Benchmark for Ti(SeO3)2 (P21/c)

Volume. In the lab it is 13.75 Å³/atom (diffraction). Calculations give 15.2 Å³/atom with SevenNet-0 (machine-learned potential), 14.06 Å³/atom with DFT (PBEsol), 13.87 Å³/atom with r2SCAN+D3(BJ)-ATM, 14.11 Å³/atom with r2SCAN+rVV10, 14.12 Å³/atom with r2SCAN meta-GGA, 15.09 Å³/atom with SevenNet-l3i5 (machine-learned potential), 15.12 Å³/atom with DFT (PBE) and 15.16 Å³/atom with MACE-MPA-0 (machine-learned potential).